Calculated properties

Formula, Symmetry, Case, Functional, Remark, Result, experiment
Li3VO4, P-43m, -, r2SCAN, -, volume per atom 16.5 Å³ per atom, Li3VO4 (Pmn21): volume 10.65 Å³/atom (diffraction)
Cs2SiF6, Fm-3m, -, r2SCAN, -, ΔHf -3.43 eV atom⁻¹, formation enthalpy -2801 kJ/mol (298 K)
Mn3FeGaCrO8, R3m, -, r2SCAN+U, -, density 5.09 g/cm³; N(EF) 0.05 per eV per atom, -
MoN, P-6m2, -, r2SCAN, -, density 9.14 g/cm³; cohesive energy per atom 5.70 eV atom⁻¹; N(EF) 0.45 per eV per atom, MoN (phase not stated): density 9180 kg/m³
Cs2GeF6, Fm-3m, -, HSE06, -, theoretical E_gap 8.71 eV, -
LaPt2Si, I41/amd, -, r2SCAN, -, magnetic moment 0.00 μB per atom, -
CsGeCl3, P63mc, -, HSEsol, -, magnetic moment 0.00 μB per atom, -
ScCrC2, Pmmn, -, r2SCAN, -, maximum magnetic moment on an individual atom 1.20 μB; saturation magnetization 0.31 T; absolute DOS spin polarization at EF 3 %; energetic preference for ferromagnetism over the lowest-lying alternative ordering 4 meV per magnetic atom, -
FrFeCoAs2, P4/nmm, -, PBE, -, theoretical E_gap 0.00 eV, -
TiIrP, Pnma, without spin polarization, r2SCAN, -, volume per atom 13.8 Å³ per atom, -
TaMnCo2B6, Amm2, -, r2SCAN, -, volume per atom 8.3 Å³ per atom, -
KAsSe2, Cc, -, r2SCAN, -, volume per atom 32.0 Å³ per atom, KAsSe2 (P1): volume 30.79 Å³/atom (diffraction)
YSnF7, P2_1, -, HSE06, -, theoretical E_gap 7.51 eV, -
Li3CoO3, P1, -, r2SCAN, -, ΔHf -1.76 eV atom⁻¹, -
NaTbSe2, R-3m, -, HSE06, 4f levels left out, theoretical Eg (direct) 3.60 eV, -
PtPb2, I4/mcm, -, r2SCAN+rVV10, -, shear modulus 18 GPa; Young's modulus E 49 GPa, -
Ba2LuNbO6, Fm-3m, -, HSE06, -, theoretical E_gap 4.54 eV, -
HgCdBi2, P2_12_12_1, -, r2SCAN, -, magnetic moment 0.00 μB per atom, -
ZnS2O7, P2_1, -, r2SCAN, -, volume per atom 13.2 Å³ per atom, -
wolframite-type ScTaO4, -, -, PBE, -, magnetic moment 0.00 μB per atom, -
infinite-layer SrFeO2, P4/mmm, -, HSE06, -, theoretical E_gap 1.79 eV, -
NaNbS2, P6_3/mmc, -, r2SCAN, -, volume per atom 17.8 Å³ per atom, volume 17.81 Å³/atom (diffraction)
NaHg2O2I, P6222, -, r2SCAN+rVV10, without LO-TO splitting, maximum zone-center phonon frequency (no LO-TO splitting) 598 cm-1, -
CuNiO(PO4), C2/c, -, r2SCAN, -, maximum altermagnetic spin splitting 0.21 eV; mean altermagnetic band splitting 0.041 eV; stabilization energy of the best altermagnetic state over the best non-altermagnetic state 7.4 meV per magnetic atom, -
HfCoH6, C2/c, -, r2SCAN, -, volume per atom 6.5 Å³ per atom, -
Be2CrO4H, P-3m1, -, r2SCAN+rVV10, -, energetic preference for ferromagnetism over the lowest-lying alternative ordering -136.9 meV per magnetic atom, -
MgCl2·2H2O, C2/m, -, HSE06, -, theoretical E_gap 6.90 eV, -
C6H16P2O4, P-1, -, r2SCAN+rVV10, -, volume per atom 8.6 Å³ per atom, "volume 9.21 Å³/atom (294 K, diffraction)"
Na3Al2Sn2Bi, Cmc21, -, r2SCAN+rVV10, -, magnetic moment 0.00 μB per atom, -
cubic RbMnCl3, -, bands: r2scan, constrained RPA (on r2SCAN's bands without spin), -, partially screened Coulomb interaction U of the frontier d bands (cRPA) 5.0 eV; cRPA Hund's coupling J for the frontier d bands 0.52 eV; frontier d-band interaction-to-bandwidth ratio U/W (cRPA) 1.55; ratio of the intersite electron-transfer energy cost to the hopping-induced orbital broadening 3.36, -
RbBr7, R-3m, -, r2SCAN, -, ion-clamped dielectric constant (r²SCAN) 6.22, -
TlUO3, Pm-3m, -, HSE06, -, ΔHf -2.73 eV atom⁻¹, -